Computed values

ScBiAl2O6 in #155 by PBE => calculated smallest direct gap 2.457 eV
ordered CdSe0.5Te0.5 in #156, ε_biax = -0.5% in the (11-20) plane by PW91 => calculated smallest direct gap 0.272 eV
ordered BiSbSe1.5S0.5Te in #6, applied [100]–[010] shear of +0.75% by HSE06@PBE => calculated smallest direct gap 0.930 eV
LuTlSe2 in #166 by HSE03 => calculated smallest direct gap 2.309 eV
MgZnNBr in R3m, at 0.5 GPa by HSE06@PBE => calculated smallest direct gap 2.535 eV
ordered Sn0.5Si0.5O2 in #65 by GW (G0W0 from PBE) => calculated smallest direct gap 4.137 eV
MoSeTe in #187 by HSE06 => calculated smallest direct gap 1.056 eV
romarchite (tin(II) oxide), ε_biax = +3.6% in the (001) plane by r2SCAN+rVV10 => calculated smallest direct gap 2.196 eV; vs expt.: unstrained SnO (P4/nmm): smallest direct gap = 2.27 eV
Na2H2SbI in #6 by HSE06@PBE => calculated smallest direct gap 1.536 eV
GeHf3O8 in #5, applied [001]–[010] shear of +2.25% by WC => calculated smallest direct gap 5.033 eV
Cd2ZnSe3 in I-4m2, -1% biaxial strain in the (001) plane by PBE0@PBE => calculated smallest direct gap 2.152 eV; vs expt.: unstrained Cd2ZnSe3 (alloy, P63mc): band gap = 1.99 eV (295 K, photoluminescence)
CaCdZnSb2 in #156, under biaxial strain of +2% in the (0001) plane, other dimensions fixed by rSCAN (remark: doubtful: the gap is so narrow that the bands may be crossed or inverted) => calculated smallest direct gap 0.161 eV